{"formula": "alpha-elemental gallium", "case": "uniaxial strain ε = +1.6% along [010]", "xc": "DFT-PBEsol", "unit-cell edge length a [angstrom]": 4.479, "unit-cell parameter b [angstrom]": 7.769, "lattice parameter c [angstrom]": 4.502, "density ρ [g/cm3]": 5.913, "average nearest-neighbor distance [angstrom]": 2.514, "shortest Ga–X distance (X in the first shell) [angstrom]": 2.514, "experiment": "Ga (Cmce): a = 4.523, b = 7.661, c = 4.524 Å (diffraction, on the paper's own axes); unstrained Ga (orthorhombic, Cmce): density 5.904 g/cm³"}
{"formula": "zincblende gallium(III) antimonide", "xc": "DFT (LDA)", "modulus of rigidity (Hill average) [GPa]": 34.54, "Hill-averaged Young's modulus [GPa]": 85.89, "elastic stiffness constant C11 [GPa]": 88.48, "elastic stiffness constant C12 [GPa]": 39.44, "elastic stiffness constant C44 [GPa]": 43.45, "VRH Poisson's ratio": 0.243, "experiment": "shear modulus 34 GPa (polycrystal, 298 K), Young's modulus 76 GPa (sphalerite), C11 88.5 GPa (ZnS type, single crystal, adiabatic), C12 40.27 GPa, C44 43.2 GPa (cubic), Poisson's ratio 0.248 (isotropic average of measured elastic constants)"}
{"formula": "Ti4GeSi7", "sg": "C2", "case": "-3.6% uniaxial strain along [010], other dimensions held", "xc": "PET-MAD-S 1.6 (machine-learned potential)", "strain energy [meV atom⁻¹]": 16.33, "tension-positive uniaxial stress [GPa]": -10.94}
{"formula": "silicon(IV) oxide (SiO2)", "sg": "P1, #1", "xc": "PBEsol+D3(BJ)", "remark": "doubtful: it includes the strain energy of another functional's geometry", "E_f [eV/atom]": -2.72, "experiment": "SiO2 (alpha, P3121): formation enthalpy -910.94 kJ/mol (298 K)"}
{"formula": "copper monoxide (CuO)", "sg": "P4_2/mmc, #131", "case": "(001) biaxial strain, ε = +3%", "xc": "DFT-PBE", "unit-cell edge length a [angstrom]": 3.032, "lattice parameter c [angstrom]": 5.059, "density ρ [g/cm3]": 5.679, "average nearest-neighbor distance [angstrom]": 1.974, "shortest O–X distance (X in the first shell) [angstrom]": 1.974, "distance from O to its farthest first-shell neighbor [angstrom]": 1.974, "experiment": "unstrained CuO (monoclinic, C2/c): density 6.4 g/cm³ (298 K)"}
{"formula": "ZnSnMg2O4", "sg": "I4mm, #107", "case": "at 6 GPa", "xc": "DFT-r2SCAN", "remark": "doubtful", "hole conductivity effective mass (directional harmonic mean) [m0]": 1.481}
{"formula": "SrKCO3F", "sg": "P-6m2, #187", "xc": "vdW-DF-cx", "remark": "doubtful", "hole conductivity effective mass (directional harmonic mean) [m0]": 1.973}
{"formula": "ferrous aluminate (FeAl2O4)", "sg": "Fd-3m, #227", "case": "uniaxial strain ε = +1% along [110]", "xc": "DFT-PBE", "remark": "doubtful: the average over energy may be far from the value at the Fermi level itself, and can even change the other way", "mean density of states in a window of roughly ±0.4 eV centred on E_F [states/eV per atom]": 0.394}
{"formula": "AlB2-type NbB2", "sg": "P6/mmm", "case": "+2.4% biaxial strain in the (0001) plane", "xc": "PET-OMAD-S (machine-learned potential)", "softest optical mode frequency at q = 0 (negative if unstable) [cm⁻¹]": 398.5}
{"formula": "Ga2PdLa", "sg": "Cmmm, #65", "case": "uniaxial strain ε = -1% along [001]", "xc": "DFT-PBE", "unit-cell edge length a [angstrom]": 4.345, "unit-cell parameter b [angstrom]": 18.54, "lattice parameter c [angstrom]": 4.293, "density ρ [g/cm3]": 7.394, "average nearest-neighbor distance [angstrom]": 2.732, "shortest Ga–X distance (X in the first shell) [angstrom]": 2.523}
{"formula": "ordered TlCl0.5Br0.5", "sg": "P4mm, #99", "case": "using the Cs2ClBr cell parameters", "xc": "AM05", "calculated energy gap [eV]": 2.46}
{"formula": "VNbTaN3", "sg": "P3m1, #156", "case": "uniaxial strain ε = +2% along [1-100]", "xc": "DFT (LDA)", "mean density of states in a window of roughly ±0.2 eV centred on E_F [states/eV per atom]": 0.134, "strain energy [meV atom⁻¹]": 6.557, "tension-positive uniaxial stress [GPa]": 10.85}
{"formula": "BiIn2GaO6", "sg": "R3", "xc": "DFT-PBEsol", "CBM effective mass [m0]": 0.57}
{"formula": "ordered Sn0.7Si0.3", "sg": "R3m, #160", "xc": "DFT-PBEsol", "atomic volume [Å3/atom]": 30.0}
{"formula": "PbIn4I6", "sg": "Pbam, #55", "xc": "DFT-PBE", "atomic volume [Å3/atom]": 41.3}
{"formula": "HfTa4W2C7", "sg": "R3m", "case": "+0.75% biaxial strain in the (0001) plane", "xc": "DFT-r2SCAN", "mean density of states in a window of roughly ±0.4 eV centred on E_F [states/eV per atom]": 0.329, "strain energy [meV atom⁻¹]": 2.070, "⟨σ_∥⟩ (tension positive) [GPa]": 4.271}
{"formula": "NiCo2PtSi4", "sg": "Pm, #6", "xc": "PET-OMat-S (machine-learned potential)", "atomic volume [Å3/atom]": 12.8}
{"formula": "Ge2Y2Te5", "sg": "P-3m1, #164", "case": "(0001) plane strained biaxially by +1.5%, remaining dimensions unchanged", "xc": "rVV10", "remark": "without LO-TO splitting", "highest-frequency Γ mode without LO–TO splitting [cm⁻¹]": 175}
{"formula": "WSe3", "sg": "P4/nmm", "xc": "optB88-vdW", "remark": "doubtful: it relaxed to a cell whose proportions differ from the given one's by over 8%", "mean density of states in a window of roughly ±0.2 eV centred on E_F [states/eV per atom]": 0.333, "elastic stiffness constant C11 [GPa]": 71.41, "elastic stiffness constant C12 [GPa]": 44.38, "elastic stiffness constant C13 [GPa]": 8.05, "elastic stiffness constant C33 [GPa]": 18.95, "elastic stiffness constant C44 [GPa]": -0.11}
{"formula": "ZrS2", "case": "sheet", "xc": "DFT-PBE", "remark": "without LO-TO splitting", "highest-frequency Γ mode without LO–TO splitting [cm⁻¹]": 333}
{"formula": "Hf2SrBaO6", "sg": "P4/mmm, #123", "case": "uniaxial strain ε = -2.4% along [110]", "xc": "DFT-PBEsol", "calculated minimum direct band gap [eV]": 3.714}
{"formula": "ZrHfSr2O6", "sg": "P4/mbm, #127", "xc": "DFT-PBE", "remark": "doubtful", "hole conductivity effective mass (directional harmonic mean) [m0]": 2.501}
{"formula": "anatase hafnium(IV) oxide", "case": "at 9 GPa", "xc": "DFT-PBE", "CBM effective mass [m0]": 0.56}
{"formula": "SbB3N4", "sg": "Pmm2", "case": "at 1.5 GPa", "xc": "WC", "mean density of states in a window of roughly ±0.4 eV centred on E_F [states/eV per atom]": 0.098}